First-principles data

* Ge2O6Zr (Immm, #71): DFT (PBE) volume 10.4 Å3/atom
* O5SnW (Pmn21, #31), under uniaxial strain of -3.6% in the [001] direction: DFT (PBEsol) largest O–ligand distance in the first coordination shell 2.053 Å, mean transverse normal strain 1.012 %
* hcp Co (P63/mmc), +3.6% biaxial strain in the (0001) plane: DFT (r2SCAN) electronic DOS in a window of about ±0.2 eV centered on the Fermi energy 0.858 states/eV per atom, spin polarisation near the Fermi level -70.61 %, highest spin moment of any atom 1.835 μ_B, strain energy per atom 34.44 meV per atom, average in-plane normal stress (+ tensile, − compressive) 13.18 GPa [measured: unstrained Co (P63/mmc): ordered moment 1.71 μB (powder, for Co)]
* CdMg2O4Zn (P4/mmm, #123), ε_biax = -0.5% in the (100) plane: DFT (PBE) lowest ω_opt(Γ) (< 0 if imaginary) 108.9 1/cm
* B2 RuAl (Pm-3m), +2.4% biaxial strain in the (001) plane: MACE-MPA-0 (machine-learned potential) volume 14.1 Å3/atom [measured: unstrained RuAl (Pm-3m): volume 13.39 Å³/atom (diffraction)]
* ordered Sn0.3Si0.7 (R3m, #160), ε_biax = +1.5% in the (0001) plane: TPSS electronic DOS in a window of about ±0.2 eV centered on the Fermi energy 0.038 states/eV per atom
* Se2SnZn (R-3m, #166): PET-OMat-S (machine-learned potential) volume 23.5 Å3/atom
* CrN2Zr (P4/mmm, #123): LDA (VWN) electronic DOS in a window of about ±0.2 eV centered on the Fermi energy 0.387 states/eV per atom, average Fermi velocity 5.344 10⁵ m/s, spin polarisation near the Fermi level 21.80 %, highest spin moment of any atom 2.542 μ_B
* B2FeNi (Amm2, #38), under uniaxial strain of +1.2% in the [010] direction: PET-OMat-S (machine-learned potential) strain energy per atom 0.946 meV per atom, tension-positive uniaxial stress 3.096 GPa
* C2Ge2HfZr3 (Cmm2, #35): TPSS (remark: doubtful: it includes the strain energy of another functional's geometry) heat of formation -0.15 eV/atom
* ordered ZnS0.75Se0.25 (Pm, #6): DFT (PBEsol) theoretical min. direct gap 1.723 eV
* ClHNa2 (R-3m, #166), ε_biax = +1% in the (0001) plane: DFT (PBEsol) lattice constant a 3.759 Å, cell length c 18.19 Å, crystallographic density Dx 1.845 g/cc, mean NN distance 2.603 Å, shortest bond length from H to its first coordination sphere 2.554 Å, largest H–ligand distance in the first coordination shell 2.554 Å